Calculated properties

wurtzite indium(III) phosphide (space group P6_3mc) by PBE+D3 => calculated widest DOS gap near the Fermi level E_F 0.533 eV, calculated energy of the lowest unoccupied state relative to the highest occupied state 0.533 eV [lab value: InP (P63mc): band gap 1.42 eV (nanostructure, 300 K, photoluminescence)]
MgGaAlO4 (space group Imma), neutral Ga vacancy, 28-atom cell by GGA-PBE => calculated widest DOS gap near the Fermi level E_F 3.362 eV, calculated energy of the lowest unoccupied state relative to the highest occupied state 0.000 eV
wurtzite MgO (space group P63mc) by HSE06@PBE => calculated widest DOS gap near the Fermi level E_F 5.069 eV, calculated energy of the lowest unoccupied state relative to the highest occupied state 5.069 eV [lab value: MgO (magnesia, Fm-3m): band gap 7.8 eV]
Ta2VO6 (space group P4_2/mnm), v_V^× center, periodic cell with 36 atoms by GGA-PBE => calculated widest DOS gap near the Fermi level E_F 1.539 eV, calculated energy of the lowest unoccupied state relative to the highest occupied state 0.000 eV
cubic perovskite RbZnF3 (space group Pm-3m), neutral H interstitial, 35-atom cell by r2SCAN+D4 => calculated widest DOS gap near the Fermi level E_F 4.467 eV, calculated energy of the lowest unoccupied state relative to the highest occupied state 0.000 eV
InAl3PAs3 (space group Cm) by mBJ => calculated widest DOS gap near the Fermi level E_F 2.119 eV, calculated energy of the lowest unoccupied state relative to the highest occupied state 2.119 eV
aluminium arsenide (space group I-4m2), biaxially strained by +1.5% in the (001) plane by SCAN => calculated widest DOS gap near the Fermi level E_F 1.633 eV, calculated energy of the lowest unoccupied state relative to the highest occupied state 1.633 eV [lab value: unstrained AlAs (cubic, F-43m): band gap 2.16 eV (indirect)]
3C-gallium(III) phosphide, Se_P center, 25% Se doping by PBEsol+D3(BJ) => calculated widest DOS gap near the Fermi level E_F 1.000 eV, calculated energy of the lowest unoccupied state relative to the highest occupied state 0.000 eV [lab value: GaP (F-43m): band gap 2.24 eV (p-type)]